Calculated properties

r²SCAN run on AsBiCd2O6 in Cmc21, No. 36 finished: B0 = 69 GPa
r²SCAN run on Ga3Ti2Zr3 in P63/mcm, No. 193 finished: B0 = 118 GPa
r²SCAN run on BLaPt2 in P6222, No. 180 finished: B0 = 136 GPa
r2SCAN+U run on O2V in C2, No. 5 finished: B0 = 167 GPa [lab value: O2V (monoclinic M1, P21/c): bulk modulus = 194 GPa (single crystal, 300 K, single-crystal XRD equation of state)]
r²SCAN run on pyrochlore Ge2In2O7 finished: B0 = 229 GPa
r²SCAN run on CaN3Ta2 in P63/mcm, No. 193 finished: B0 = 267 GPa
r²SCAN run on CuSn3Zr5 in P63/mcm, No. 193 finished: B0 = 118 GPa
r²SCAN run on GaO3Si in C2/c, No. 15 finished: B0 = 131 GPa
r2SCAN+rVV10 run on InS3Sc in R3m, No. 160 finished: B0 = 40 GPa
r²SCAN run on AlGeRe in I4mm, No. 107 finished: B0 = 207 GPa
r²SCAN run on AlNa2Zn16 in R3m, No. 160 finished: B0 = 72 GPa
r2SCAN+U run on CuFeO3 in C2/m, No. 12 finished: B0 = 158 GPa
r²SCAN run on Cu3SbSe4 in I-42m finished: B0 = 65 GPa
r²SCAN run on MoV5 in P-3m1, No. 164 finished: B0 = 158 GPa
r2SCAN+U run on ZnCoFe4O8 in F-43m finished: B0 = 184 GPa
r²SCAN run on MgGa2GeN4 in Pmn21 finished: B0 = 180 GPa
r²SCAN run on ordered Sc1.5Al0.5N in Cmcm, No. 63 finished: B0 = 137 GPa
r²SCAN run on Hf2CAs in P63/mmc finished: B0 = 181 GPa
r²SCAN run on AgCTi2 in P63/mmc, No. 194 finished: B0 = 132 GPa
r²SCAN run on L12 Pd3Sn in Pm-3m, No. 221 finished: B0 = 167 GPa
r2SCAN+rVV10 run on PbSn3 in P-4m2 finished: B0 = 41 GPa
r²SCAN run on Ca5N5Nb in Pbcm, No. 57 finished: B0 = 92 GPa
r2SCAN+rVV10 run on ordered Mg0.25Cd0.25Zn0.5Se in I-42m, No. 121 finished: B0 = 59 GPa
r2SCAN+U run on B2Ni5O10V in Pmc21, No. 26 finished: B0 = 190 GPa